Relaxed structures from a DFT study of Pt on Ba's site in BaTiO3 (R3m)

They can include metastable forms and reference structures, such as a clean host or a free molecule. Learned potentials proposed many of the starting structures, and made any amorphous part.

A periodic cell (11 Ba, 36 O, 1 Pt and 12 Ti atoms, charge +2), relaxed in DD-RSH-CAM with forces of up to 0.13 eV/Å left:
60
Lattice="-5.6797 6.5584 -4.6628 2.8399 8.198 4.6628 5.6797 6.5584 -4.6628" pbc="T T T"
Ba 0.03 9.848 -6.964
O -2.847 9.797 -6.85
O 2.89 9.793 -6.884
O -1.449 12.292 -6.902
O 1.358 12.301 -6.857
O -0.026 14.748 -6.859
Ti -0.031 13.125 -6.043
Ti -2.645 8.291 -5.867
Ti 2.801 8.24 -5.808
Ba 2.826 11.514 -4.679
Ba 0.039 16.411 -4.682
O -1.547 8.942 -4.565
O 1.37 8.991 -4.604
O -0.042 11.369 -4.561
O 4.225 13.948 -4.557
O 2.858 16.379 -4.58
O 2.786 6.501 -4.537
O 4.104 9.098 -4.467
O 1.484 13.982 -4.545
Ti 5.495 9.754 -3.621
Ti 2.855 14.706 -3.625
Ti 0.107 9.931 -3.481
Ba -0.003 3.347 -2.37
Ba -2.903 8.178 -2.375
Ba 0.049 13.104 -2.356
O -1.434 5.821 -2.275
Ba 2.793 8.178 -2.32
O 1.391 10.632 -2.326
Ba 5.768 13.127 -2.292
O -1.379 15.605 -2.337
O 1.336 5.778 -2.192
O -0.022 8.166 -2.218
O -1.43 10.727 -2.221
O 4.237 10.663 -2.222
O -4.106 10.764 -2.205
O 2.863 13.076 -2.245
O 1.433 15.602 -2.204
O 4.462 15.592 -2.22
O -2.675 13.369 -1.917
Ti -0.059 6.573 -1.317
Ti 2.992 11.543 -1.211
Ti -2.782 11.393 -1.141
Pt -2.327 15.051 -0.822
O 1.086 2.119 -0.067
O -0.455 14.664 -0.078
Ba 2.82 4.922 0.005
Ba 0.017 9.819 -0.009
O 4.215 12.266 0.031
Ba 2.889 14.742 0.003
O -0.001 4.751 0.116
O 4.194 7.36 0.09
O 2.795 9.799 0.081
O 7.028 12.279 0.131
O 1.303 12.399 0.083
O 1.441 7.383 0.202
O -1.388 12.144 0.201
Ti 2.85 8.198 0.986
Ti -0.104 13.01 1.071
Ti 5.827 13.192 1.083
O 1.71 9.032 2.757

A periodic cell (11 Ba, 36 O, 1 Pt and 12 Ti atoms, charge +1, net moment 1 μB), relaxed in DD-RSH-CAM with forces of up to 0.17 eV/Å left:
60
Lattice="-5.6797 6.5584 -4.6628 2.8399 8.198 4.6628 5.6797 6.5584 -4.6628" pbc="T T T"
Ba 0.016 9.861 -6.966
O -2.853 9.82 -6.877
O 2.817 9.871 -6.934
O -0.02 14.77 -6.892
O 1.381 12.329 -6.801
O 1.484 17.272 -6.845
Ti -0.033 13.129 -6.075
Ti -2.758 8.315 -5.865
Ba 2.856 11.457 -4.651
O 2.786 6.538 -4.623
O -3.039 6.573 -4.555
O -1.455 8.996 -4.553
O 4.243 9.072 -4.608
Ba 0.014 16.367 -4.64
O 2.865 16.423 -4.556
O 1.34 9.028 -4.528
O -0.037 11.371 -4.546
O 1.522 14.019 -4.536
O 4.237 13.985 -4.542
Ti 5.661 9.747 -3.669
Ti 0.039 9.806 -3.577
Ti 2.917 14.711 -3.567
Ti -2.762 4.789 -3.379
Ba 0.227 12.99 -2.523
Ba 2.848 8.184 -2.382
Ba 0.034 3.262 -2.308
O -1.454 5.761 -2.261
Ba -2.881 8.172 -2.336
Ba 5.721 13.081 -2.338
O 1.337 5.786 -2.218
O 4.227 5.754 -2.234
O -0.031 8.151 -2.207
O -1.474 10.726 -2.17
O 1.468 10.662 -2.23
O 4.219 10.682 -2.209
O 2.874 13.096 -2.242
O 1.32 15.622 -2.18
O 4.284 15.617 -2.219
O -2.839 13.227 -2.089
Ti 0.026 6.541 -1.258
Ti 2.94 11.451 -1.241
Ti 5.756 16.244 -1.225
Ti -2.848 11.316 -1.148
Pt -1.794 14.169 -0.774
Ba 2.838 4.939 0.028
Ba 0.02 9.834 -0.018
Ba 2.839 14.733 -0.011
O 1.402 2.582 0.111
O -0.036 4.9 0.099
O 1.459 7.397 0.106
O 4.206 7.429 0.142
O 2.846 9.831 0.091
O 4.258 12.314 0.092
O 6.989 12.262 0.116
O 1.299 12.362 0.125
O -1.533 12.419 0.207
Ti 2.836 8.237 1.025
Ti 5.76 13.134 1.022
O 1.314 9.076 2.345
O 4.147 9.09 2.536

A periodic cell (11 Ba, 36 O, 1 Pt and 12 Ti atoms), relaxed in DD-RSH-CAM:
60
Lattice="-5.6797 6.5584 -4.6628 2.8399 8.198 4.6628 5.6797 6.5584 -4.6628" pbc="T T T"
Ba -0.01 9.864 -6.975
O 2.811 9.863 -6.901
O -0.03 14.767 -6.885
O -2.858 9.772 -6.842
O 1.374 12.322 -6.797
O 1.477 17.266 -6.843
Ti -0.04 13.128 -6.07
Ti -2.807 8.248 -5.86
Ba 2.851 11.468 -4.663
O 2.775 6.534 -4.613
O 4.24 9.083 -4.6
O -0.036 11.368 -4.557
Ba 0.013 16.376 -4.633
O -1.431 9.007 -4.536
O 1.342 9.024 -4.529
O 1.525 14.023 -4.548
O 4.247 13.997 -4.543
O 2.857 16.413 -4.541
O -2.936 6.596 -4.438
Ti 5.654 9.752 -3.66
Ti 0.003 9.783 -3.603
Ti 2.916 14.777 -3.6
Ti -2.804 4.864 -3.454
Ba 0.258 12.976 -2.551
Ba 2.837 8.186 -2.379
Ba 0.022 3.263 -2.317
Ba -2.889 8.195 -2.325
Ba 5.711 13.11 -2.339
O -1.431 5.76 -2.22
O 1.343 5.784 -2.215
O 4.222 5.754 -2.227
O -0.03 8.161 -2.212
O -1.479 10.737 -2.176
O 1.496 10.661 -2.205
O 4.242 10.667 -2.206
O 2.887 13.064 -2.217
O 1.327 15.597 -2.169
O 4.27 15.624 -2.224
Ti 0.007 6.542 -1.266
Ti 2.943 11.442 -1.251
Ti 5.739 16.323 -1.27
Ti -2.865 11.421 -1.209
Pt -1.679 14.092 -0.821
Ba 2.829 4.929 0.012
Ba 0.02 9.859 -0.027
Ba 2.832 14.728 -0.021
O 1.4 2.574 0.122
O -0.03 4.898 0.111
O 1.459 7.404 0.101
O 4.208 7.415 0.14
O 2.856 9.815 0.114
O 4.268 12.31 0.116
O 6.992 12.258 0.122
O 1.3 12.366 0.143
O -1.503 12.362 0.219
Ti 2.831 8.201 1.049
Ti 5.747 13.165 1.005
O 1.304 9.095 2.34
O 2.754 6.621 2.521
O 4.176 9.07 2.529

A periodic cell (11 Ba, 36 O, 1 Pt and 12 Ti atoms, charge +6, net moment 2 μB), relaxed in DD-RSH-CAM with forces of up to 0.16 eV/Å left:
60
Lattice="-5.6797 6.5584 -4.6628 2.8399 8.198 4.6628 5.6797 6.5584 -4.6628" pbc="T T T"
O 0.068 14.442 -7.259
O 2.805 9.817 -6.979
O 1.378 12.109 -6.88
O -1.42 12.107 -6.751
O 1.338 17.187 -6.818
Ti 0.052 12.857 -5.998
Ti -2.648 8.225 -5.723
O 4.532 8.777 -4.666
Ba 2.861 11.474 -4.697
O -3.344 6.609 -4.56
O -1.383 8.893 -4.63
O 0.043 11.345 -4.575
Ba -2.824 11.508 -4.576
O 1.449 13.899 -4.616
O 4.223 13.953 -4.596
O 1.481 8.97 -4.535
O -4.205 9.087 -4.534
O 2.744 16.315 -4.508
Ti 2.771 14.708 -3.656
Ti 0.16 9.772 -3.592
Ti 5.688 10.073 -3.397
Ti 2.651 4.787 -3.14
Ba -0.137 3.346 -2.362
Ba -0.034 13.091 -2.414
O 1.431 5.718 -2.27
Ba 2.925 8.136 -2.319
Ba -2.856 8.158 -2.297
O 0.016 8.152 -2.275
O -1.473 10.597 -2.308
O 1.435 10.608 -2.272
O 4.226 10.561 -2.285
O -2.9 12.946 -2.263
Ba 5.638 13.16 -2.32
O -0.016 17.91 -2.261
Ba 2.867 17.908 -2.324
O -1.356 5.805 -2.223
O 2.833 12.965 -2.218
O 1.236 15.478 -2.177
O 4.299 15.55 -2.117
Ti -2.697 11.423 -1.361
Ti 5.712 16.442 -1.419
Ti 2.746 11.405 -1.309
Ti -0.13 6.662 -1.235
Ba -0.025 9.794 -0.05
O 1.409 7.377 0.036
Ba 5.598 9.745 0.033
O -1.489 12.166 0.04
O 1.249 12.408 0.046
Ba 2.837 14.65 0
Pt 0.378 0.943 0.107
O 2.819 9.854 0.114
O 4.541 12.372 0.136
O 7.642 14.106 0.121
O -0.019 4.879 0.151
O 4.16 7.488 0.181
O 6.388 14.397 0.167
Ti 2.681 8.174 1.011
Ti -0.215 13.012 0.982
O 1.285 9.044 2.279
O 3.815 8.993 2.881

A periodic cell (12 Ba, 36 O and 12 Ti atoms), relaxed in HSE06 with forces of up to 0.15 eV/Å left:
60
Lattice="-5.6797 6.5584 -4.6628 2.8399 8.198 4.6628 5.6797 6.5584 -4.6628" pbc="T T T"
Ba -0.005 9.855 -6.998
O -2.842 9.805 -6.857
O 2.84 9.814 -6.857
O -1.389 12.338 -6.86
O 1.383 12.339 -6.858
O -0.002 14.74 -6.863
O 1.456 17.253 -6.862
Ti -0.008 13.134 -5.927
Ba -0.013 6.581 -4.663
Ba 5.678 6.566 -4.659
Ba 2.841 11.492 -4.658
O -2.844 6.533 -4.526
O 2.835 6.543 -4.535
O -1.387 9.058 -4.527
O 1.388 9.056 -4.534
O 4.294 9.052 -4.531
O -0.004 11.455 -4.534
O 1.457 13.974 -4.531
O 4.228 13.973 -4.531
O 2.836 16.376 -4.529
Ti 5.673 9.847 -3.599
Ti -0.002 9.853 -3.601
Ti 2.837 14.769 -3.598
Ba -0.005 3.296 -2.328
Ba -2.84 8.216 -2.327
Ba 2.839 8.217 -2.328
Ba -0.008 13.134 -2.333
Ba 5.682 13.125 -2.329
O -1.384 5.773 -2.198
O 1.395 5.769 -2.211
O 0.005 8.169 -2.198
O -1.458 10.696 -2.205
O 1.455 10.692 -2.201
O 4.225 10.696 -2.199
O -2.844 13.088 -2.205
O 2.84 13.095 -2.201
O -1.392 15.612 -2.2
O 1.383 15.61 -2.204
O 4.297 15.608 -2.2
Ti -0.001 6.568 -1.267
Ti -2.842 11.487 -1.265
Ti 2.831 11.489 -1.266
Ti -0.005 16.405 -1.263
Ti 5.679 16.405 -1.267
Ba 2.832 4.935 -0.004
Ba -0.003 9.856 0.003
Ba 5.676 9.854 0.005
O 1.384 2.495 0.13
O 0.002 4.896 0.131
O 1.457 7.413 0.129
O 4.222 7.417 0.127
O 2.839 9.816 0.131
O -1.389 12.329 0.129
O 1.383 12.334 0.128
O 4.286 12.334 0.131
O 7.057 12.336 0.13
Ti 2.837 8.21 1.067
Ti -0.009 13.125 1.063
Ti 5.664 13.144 1.062
O 1.387 9.049 2.458

A periodic cell (11 Ba, 36 O, 1 Pt and 12 Ti atoms, charge +6, net moment 2 μB), relaxed in DD-RSH-CAM with forces of up to 0.14 eV/Å left:
60
Lattice="-5.6797 6.5584 -4.6628 2.8399 8.198 4.6628 5.6797 6.5584 -4.6628" pbc="T T T"
O 0.043 14.448 -7.291
O 2.79 9.832 -6.928
O 1.354 12.126 -6.859
O 1.341 17.137 -6.851
O -1.434 12.128 -6.746
Ti 0.007 12.949 -6.046
Ti 2.752 8.375 -5.904
Ti -2.717 8.201 -5.779
O 4.48 8.713 -4.763
Ba 2.843 11.519 -4.684
O -3.38 6.591 -4.561
O -1.436 8.871 -4.645
O -4.24 9.081 -4.593
Ba -2.838 11.511 -4.575
O 1.455 13.916 -4.619
O 4.233 13.965 -4.576
O 1.508 8.942 -4.545
O 0.019 11.301 -4.538
O 2.749 16.33 -4.513
Ti 2.761 14.709 -3.666
Ti 0.09 9.825 -3.543
Ti 5.711 10.035 -3.413
Ti 2.637 4.796 -3.163
Ba -0.12 3.332 -2.357
Ba -0.05 13.129 -2.372
O 1.431 5.722 -2.256
Ba -2.859 8.14 -2.332
Ba 2.882 8.143 -2.295
O -1.417 10.534 -2.306
O 1.438 10.611 -2.274
O 4.223 10.553 -2.294
Ba 5.662 13.132 -2.318
O 0.01 17.929 -2.298
Ba 2.821 17.939 -2.304
O -1.364 5.834 -2.194
O 0.036 8.14 -2.245
O -2.863 12.854 -2.246
O 2.837 12.98 -2.216
O 1.25 15.484 -2.197
O 4.402 15.551 -2.114
Ti -2.657 11.369 -1.338
Ti 2.788 11.403 -1.335
Ti -0.132 6.66 -1.212
Pt 0.381 0.909 0.012
Ba 0.007 9.804 -0.017
Ba 5.631 9.779 0.034
Ba 2.8 14.662 0.011
O 1.457 7.425 0.14
O 4.237 7.479 0.119
O 2.841 9.861 0.094
O -1.503 12.134 0.056
O 1.211 12.439 0.085
O 4.505 12.38 0.118
O 7.679 14.055 0.085
O -0.017 4.861 0.154
O 6.418 14.332 0.162
Ti 2.831 8.224 1.04
Ti -0.248 13.039 0.992
O 1.31 8.98 2.351
O 3.81 9.036 2.73
